Computed values

GdB6 [Pm-3m, no. 221] by revPBE+D3 -> lattice constant a 4.070 Å; vs observed: a = 4.11 Å (powder, X-ray Rietveld refinement)